formula	symmetry	case	theory	remark	result	experimental value
Fe3RhN	Pm-3m	-	RPBE	-	theoretical band gap 0.00 eV	-
TiW2	Cmmm	under biaxial strain of +1.5% in the (001) plane	DFT-PBE	-	longest distance from Ti to its first shell of neighbours 3.221 Å; strain normal to the (001) plane -1.725 %	-
AuCuIn	Cmcm	under biaxial strain of +1% in the (001) plane	PET-MAD-S 1.6 (machine-learned potential)	-	volume 17.3 Å³/atom	-
Na2SnV3O8	Cc	-	PBE+U	-	net moment 0.36 μB/atom	-
TiVO4	I-4m2	started as I-4m2	DFT-PBE	-	volume 11.4 Å³/atom	-
TiMo3S4Se4	Pmm2	under biaxial strain of +3% in the (010) plane	rev-vdW-DF2	-	volume 20.2 Å³/atom	-
2H-GaS	-	-	r2SCAN+D3(BJ)	-	theoretical smallest direct gap 2.066 eV	smallest direct gap 3.1 eV (hexagonal layered)
KTaO3	Pm-3m	-3% biaxial strain in the (001) plane	PET-OMat-S (machine-learned potential)	-	volume 12.4 Å³/atom	unstrained KTaO3 (Pm-3m): volume 12.69 Å³/atom (298 K, diffraction)
CsHClF	Ima2	-1% biaxial strain in the (010) plane	r2SCAN+D4	-	theoretical band gap 5.95 eV	-
NbF5	I4/m	-	PET-OMat-S+D3(BJ) (machine-learned potential)	-	bulk modulus 22 GPa	-
NaCd	Pmmn	-	MACE-MPA-0 (machine-learned potential)	doubtful: it relaxed to a cell whose proportions differ from the given one's by over 8%; without LO-TO splitting	top optical phonon 175 cm-1	-
Mg2SnGeO6	R3	-	DFT-PBE	-	lowest optical phonon at the zone centre (negative if imaginary) 197.0 cm⁻¹; mean electronic relative permittivity 3.966; long-wavelength refractive index (mean over directions) 1.991; birefringence (extraordinary less ordinary index) 0.033	-
Mg4OsN4	P-43m	-	DFT-PBEsol	-	density 5.100 g/cm³; mean distance to the nearest neighbour 2.071 Å; lattice constant a 4.818 Å; mean distance from the Os site to its 4 nearest neighbours 2.040 Å	-
Sn3Cd3SeS2Te3	Cm	in the unit cell of Sn3Ge3SeS2Te3	rVV10	-	mean distance to the nearest neighbour 2.884 Å; mean distance from the Cd site to its 6 nearest neighbours 2.999 Å	-
Co4Pd	Cmcm	under uniaxial strain of +1.5% in the [100] direction	DFT-PBE	-	lattice constant a 13.33 Å; lattice constant b 4.382 Å; lattice constant c 4.098 Å; density 9.496 g/cm³; mean distance to the nearest neighbour 2.471 Å; shortest distance from Co to its first shell of neighbours 2.444 Å	-
TaSi3Ge4	P-43m	-	SevenNet-0 (machine-learned potential)	-	energy of formation 0.31 eV/atom	-
ordered In0.4Al0.6As	R3m	under biaxial strain of +3% in the (0001) plane	GW (G0W0 from PBE)	-	theoretical band gap 1.31 eV	-
Rb2VW5O18	Cmmm	-	PBE+U	-	volume 14.4 Å³/atom	-
Sr2TiSnO6	P4/mmm	-	DFT-PBEsol	-	density 5.752 g/cm³; mean distance to the nearest neighbour 2.123 Å; lattice constant a 3.989 Å; lattice constant c 7.943 Å; mean distance from the Ti site to its 6 nearest neighbours 1.968 Å	-
V7Fe3B8	P6/mmm	-	DFT-PBE	-	net moment 0.10 μB/atom	-
cubic LaAlO3	-	under biaxial strain of -2.4% in the (111) plane	MACE-MPA-0 (machine-learned potential)	-	energy relative to the unstrained cell 18.55 meV/atom; mean in-plane stress, positive in tension -11.59 GPa	-
ordered Ge0.25Si0.75	Fmm2	under uniaxial strain of -1% in the [001] direction	SevenNet-l3i5 (machine-learned potential)	-	lowest optical phonon at the zone centre (negative if imaginary) 152.2 cm⁻¹	-
wurtzite Si0.5Ge0.5	-	under uniaxial strain of +2% in the [1-100] direction	HSE06@PBE	-	theoretical band gap 0.72 eV	Si0.5Ge0.5 (alloy, amorphous): optical gap 1.43 eV (film, hydrogenated a-Si,Ge:H, about 50 at.% Ge, magnetron sputtered, Tauc plot)
In3Ga2PAs4	R3m	-	GFN1-xTB (tight binding)	-	elastic constant C44 10.15 GPa; Poisson's ratio (Hill average) 0.370; Vickers hardness (empirical estimate) 2.567 GPa; longitudinal speed of sound in a polycrystal 3.927 km/s; transverse speed of sound in a polycrystal 1.785 km/s; elastic Debye temperature 204.0 K	-